Calculated properties

Task: estimate the LDA result for tetragonal CsO2 ((001) in-plane biaxial strain of -1.2%).
Answer: average DOS within approximately ±0.2 eV of the Fermi level 2.020 states/eV per atom, average v_F 1.079 10⁵ m/s, strain energy 1.635 meV/atom and direction-averaged in-plane stress σ_ip (positive for tension) -1.069 GPa

Q: What does PBEsol give for PtNi (P4/nmm) (with the lattice vectors of RuNi)?
A: The average DOS within approximately ±0.2 eV of the Fermi level is 1.545 states/eV per atom, the average v_F is 2.798 10⁵ m/s, the spin polarization around the Fermi energy is -45.11 % and the maximum atom-resolved spin moment is 0.657 μ_B.
In the lab, unstrained Ni0.5Pt0.5 (alloy, Fm-3m) shows an ordered moment of 0.28 μB (for Ni, magnetic diffuse neutron scattering).

Task: estimate the r2SCAN result for V3Se4 (C2/m).
Answer: average DOS within approximately ±0.2 eV of the Fermi level 0.357 states/eV per atom, spin polarization around the Fermi energy 38.96 % and maximum atom-resolved spin moment 1.984 μ_B

Q: What does rSCAN give for NiAs-type AlAs?
A: The average DOS within approximately ±0.2 eV of the Fermi level is 0.149 states/eV per atom and the relative energy vs. the sphalerite-type polymorph is 322.0 meV/atom.

Q: What does PBE give for Fe2Co2PdNi3 (Pmm2) ((001) in-plane biaxial strain of +1%)?
A: The average DOS within approximately ±0.2 eV of the Fermi level is 0.723 states/eV per atom, the spin polarization around the Fermi energy is -58.95 % and the maximum atom-resolved spin moment is 2.947 μ_B.

Task: estimate the r2SCAN result for Y2GaP3 (P-6m2) (with the lattice vectors of Sc2GaP3).
Answer: average DOS within approximately ±0.2 eV of the Fermi level 0.315 states/eV per atom

Q: What does PBEsol give for MoN (P6_3/mmc) (+1.6% uniaxial deformation along [0001], cell otherwise fixed)?
A: The average DOS within approximately ±0.2 eV of the Fermi level is 0.388 states/eV per atom, the strain energy is 6.104 meV/atom and the uniaxial tensile stress (negative in compression) is 12.55 GPa.

Task: estimate the PBEsol result for ordered WGe0.5Si1.5 (Amm2) ((100) in-plane biaxial strain of -3%) (remark: doubtful).
Answer: average DOS within approximately ±0.2 eV of the Fermi level 0.089 states/eV per atom

Q: What does PBE give for Mo7Rh3 (P3m1) (with the lattice vectors of Ru7Rh3)?
A: The average DOS within approximately ±0.2 eV of the Fermi level is 1.044 states/eV per atom.

Task: estimate the PBE result for PdCuNiSn (F-43m).
Answer: average DOS within approximately ±0.2 eV of the Fermi level 0.524 states/eV per atom and average v_F 6.776 10⁵ m/s

Task: estimate the AM05 result for MnTe (P6_3/mmc) ((0001) in-plane biaxial strain of +1%) (remark: doubtful).
Answer: average DOS within approximately ±0.2 eV of the Fermi level 0.376 states/eV per atom

Task: estimate the PBE result for Hf2AgCd (P4mm) ((001) in-plane biaxial strain of +3%) (remark: doubtful).
Answer: average DOS within approximately ±0.2 eV of the Fermi level 0.297 states/eV per atom